Calculated properties

1. alpha-CTa2 (space group P-3m1), at 5 GPa: DFT-r2SCAN density of states within about 0.2 eV of the Fermi level 0.221 states/eV per atom, mean Fermi velocity 5.031 10⁵ m/s
2. barium nickel chloride BaNiCl6 (space group R-3m, No. 166): DFT-r2SCAN lattice constant a 9.295 Å, lattice constant c 7.827 Å, density 3.477 g/cm³, mean distance to the nearest neighbour 2.352 Å, shortest distance from Ba to its first shell of neighbours 3.183 Å, longest distance from Ba to its first shell of neighbours 3.914 Å
3. intermetallic Cu2Bi (space group P6_3/mmc, No. 194): LDA (VWN) density of states within about 0.2 eV of the Fermi level 0.392 states/eV per atom
4. FeAsO4 (space group C2, No. 5), lattice fixed to that of FePO4: DFT-PBEsol mean distance to the nearest neighbour 1.733 Å, mean distance from the As site to its 4 nearest neighbours 1.709 Å
5. intermetallic TiMo4Al (space group C2/m, No. 12), ε_[001] = -1.5%, uniaxial: DFT-r2SCAN density of states within about 0.2 eV of the Fermi level 0.756 states/eV per atom, energy relative to the unstrained cell 3.094 meV/atom, uniaxial stress, positive in tension -4.065 GPa
6. intermetallic Pt4CoAl5 (space group P4/mmm, No. 123): SevenNet-0 (machine-learned potential) volume 14 Å³/atom
7. C4H6N4O3S2 (space group P-1, No. 2), at p = 4 GPa: HSE06+D3(BJ) (remark: doubtful: the cell isn't fully relaxed) volume 9 Å³/atom; vs expt.: C4H6N4O3S2 (P-1) at ambient pressure: volume 10.81 Å³/atom (100 K, diffraction)
8. intermetallic Fe3Co3Pd2 (space group P4mm, No. 99): PBEsol+DMFT largest lasting moment of a d shell in the paramagnet 2.610 μB, largest instantaneous moment of a d shell 2.816 μB
9. HfZrIr2Co2In2 (space group P-4m2, No. 115): v2-sregTM theoretical band gap 0.0 eV
10. Cu2STe (space group I-42d, No. 122): MACE-MPA-0 (machine-learned potential) elastic constant C44 16.90 GPa, Poisson's ratio (Hill average) 0.420, longitudinal speed of sound in a polycrystal 3.619 km/s, transverse speed of sound in a polycrystal 1.347 km/s, elastic Debye temperature 163.9 K
11. gold aluminum tin selenide AuAlSnSe4 (space group I-4, No. 82): PET-MAD-S 1.6 (machine-learned potential) lowest optical phonon at the zone centre (negative if imaginary) 14.60 cm⁻¹
12. Rb2AgRhCl6 (space group Fm-3m): DFT-HSE06 theoretical band gap 2.3 eV
13. Sc2TaCo (space group Imm2): DFT (LDA) density of states within about 0.2 eV of the Fermi level 0.964 states/eV per atom, mean Fermi velocity 2.475 10⁵ m/s
14. magnesium hafnium nitride MgHfN2 (space group P3m1, No. 156): DFT-PBEsol bulk modulus 184 GPa
15. cadmium chromium tin oxide CdCr2SnO6 (space group R3, No. 146): PBEsol+U largest spin moment on one atom 2.911 μB
16. barium tin hafnium oxide BaSnHf2O6 (space group Fm-3m, No. 225): DFT-PBEsol energy of formation -3.0 eV/atom
17. ZnCN2 (space group P6_3/mmc, No. 194): PET-OMat-S (machine-learned potential) elastic constant C44 13.50 GPa, Poisson's ratio (Hill average) 0.355, longitudinal speed of sound in a polycrystal 5.992 km/s, transverse speed of sound in a polycrystal 2.837 km/s, elastic Debye temperature 427.0 K
18. intermetallic PdNi2AuIn2 (space group Cmmm, No. 65): DFT-PBEsol theoretical band gap 0.0 eV
19. Mg6S5Se (space group C222): DFT (LDA) theoretical smallest direct gap 2.809 eV
20. Na2Al2As3 (space group P21/c), -2.4% biaxial strain in the (010) plane: PET-MAD-S 1.6 (machine-learned potential) volume 22 Å³/atom; vs expt.: unstrained Na2Al2As3 (P21/c): volume 22.70 Å³/atom (diffraction)
21. Ga2Al4P3Sb3 (space group Pmm2, No. 25): AM05 hole mass (harmonic mean over directions) 0.189 m_e, energy relative to the P-4m2 order with 22% unlike pairs 0.776 meV/atom
22. iridium antimonide IrSb (space group Fm-3m, No. 225): PET-MAD-S 1.6 (machine-learned potential) (remark: without LO-TO splitting) top optical phonon 81 cm-1
23. Au6In5Bi (space group R32), +4.5% uniaxial strain along [1-100], other dimensions held: DFT-HSE06 density of states within about 0.4 eV of the Fermi level 0.333 states/eV per atom, energy relative to the unstrained cell 13.21 meV/atom, uniaxial stress, positive in tension 4.014 GPa
24. NbReSe2Te2 (space group P-6m2): DFT-r2SCAN (remark: doubtful: it includes the strain energy of another functional's geometry) energy of formation -0.3 eV/atom